DFT (r2SCAN) gives ramsdellite TiO2 (Pnma) a volume of 11.3 Å³ per atom. As measured, it has a volume of 11.43 Å³/atom (diffraction).
DFT (r2SCAN) predicts that strontium hydride fluoride (P6̄2m, #189) has a volume of 15.0 Å³ per atom.
DFT (r2SCAN) gives ScIr₃B₂ (P6/mmm, #191) a volume of 12.8 Å³ per atom.
DFT (r2SCAN) predicts that Ti₂BC (P3̄m1, #164) has a volume of 10.7 Å³ per atom.
r2SCAN+rVV10 predicts that RbCd₂SbBr₂ (P4̄m2, #115) has a volume of 35.4 Å³ per atom.
r2SCAN+U predicts that K₂LiCrF₆ (Fm3̄m, #225) has a volume of 12.5 Å³ per atom.
DFT (r2SCAN) gives beta-calcium tetraborate a volume of 8.1 Å³ per atom.
DFT (r2SCAN) predicts that Sc2SeS2 (Immm) has a volume of 22.8 Å³ per atom.